Computed values

At the GGA-PBEsol level, paramelaconite (Cu₄O₃) (remark: doubtful: it relaxed to a cell whose proportions differ from the given one's by over 8%) shows a density of states within about 0.4 eV of the Fermi energy of 0.445 states/eV per atom, a spin polarisation in the vicinity of the Fermi level of 4.43 % and a largest atomic spin magnetic moment of 0.261 Bohr magnetons. In the lab, it shows an ordered moment of 0.46 μB (for Cu, on Cu²⁺, the only magnetic site, by neutron diffraction, on a natural single crystal).
According to GGA-PBEsol, Cu₂RhSc₃ [P3̄m1] has a min. optical phonon freq. at Γ (imag. as negative) of 70.66 cm^-1.